Simulation summary

| crystal | space group | system | functional | result | measured |
|---|---|---|---|---|---|
| tetragonal Hf₃NbZn₁₂ | P4/mmm | - | r²SCAN | unscreened plasma energy of free electrons 4.28 eV; least unscreened plasma energy over polarisations 3.79 eV; lowest plasmon 14.65 eV; plasmonic quality −ε1/ε2 at 633 nm 0.18; sunlight absorbed by an opaque piece 44 %; daylight through a 10 nm film 37 % | - |
| orthorhombic La₂AuSb | Cmcm | - | r2SCAN+rVV10 | interband ε2 (3 eV) 9.5; interband ε2 (5 eV) 8.2 | - |
| cubic AgAuSb | F4̄3m | Mössbauer signal from 121Sb nuclei | r²SCAN | isomer shift against InSb (Sb) -1.73 mm/s; quadrupole coupling (Sb) 0.00 mm/s | - |
| trigonal BiI₃ | P3̄1m | - | r2SCAN+rVV10 | bulk modulus 12 GPa | BiI3 (trigonal BiI3-type (hR24), R-3): bulk modulus 11.7 GPa (high-pressure powder XRD) |